First-principles data

rhombohedral In₄PAs₂Sb (No. 160), (0001) plane strained biaxially by +1%
functional: LDA
atomic volume: 29 Å³/atom

beta-Si₃N₄, +2% [11̄00] uniaxial strain
functional: PBE
lattice parameter c: 2.919 Å
mass per unit volume: 3.104 g/cm³
avg. NN distance r_NN: 1.749 Å
minimum first-shell coordination distance d_min of Si: 1.747 Å
first-shell Si bond distance (max.): 1.762 Å
⟨ε_⊥⟩: -0.522 %
observed: unstrained Si3N4 (β, P63/m): a = 7.608, c = 2.91 Å; unstrained Si3N4 (β, hexagonal, P63/m): density 3.19 g/cm³ (theoretical density)

Cd3Be3SSe5 (P3m1)
functional: MACE-MPA-0+D3(BJ) (machine-learned potential)
wavenumber of the lowest-lying optical phonon at the Brillouin zone centre (negative if imaginary): 15.44 1/cm

rhombohedral Mg₂HfGeO₆ (No. 146)
functional: SevenNet-0 (machine-learned potential)
atomic volume: 11 Å³/atom

tetragonal yttrium tantalum oxide YTaO₄ (No. 115)
functional: PET-OMat-S (machine-learned potential)
atomic volume: 12 Å³/atom
observed: YTaO4 (P2/c): volume 12.22 Å³/atom (diffraction)

orthorhombic SiSe2 (Ibam), +3% biaxial strain in the (100) plane
functional: LDA
remark: doubtful: it relaxed to a cell whose proportions differ from the given one's by over 8%
CBM effective mass: 0.50 m_e

InGaAl2S6 (Cm)
functional: MACE-MPA-0 (machine-learned potential)
modulus of rigidity (Hill average): 17.56 GPa
isotropic Young's modulus in the Voigt–Reuss–Hill (VRH) scheme: 43.31 GPa
Voigt-Reuss-Hill Poisson ratio ν_VRH: 0.233
longitudinal wave velocity of the polycrystalline aggregate: 4.218 km/s
v_t (polycrystal): 2.488 km/s
Debye temperature (elastic): 279.9 K

trigonal gallium indium aluminum nitride GaInAlN₃ (No. 156)
functional: PET-OMat-S (machine-learned potential)
ΔH_f: -0.3 eV per atom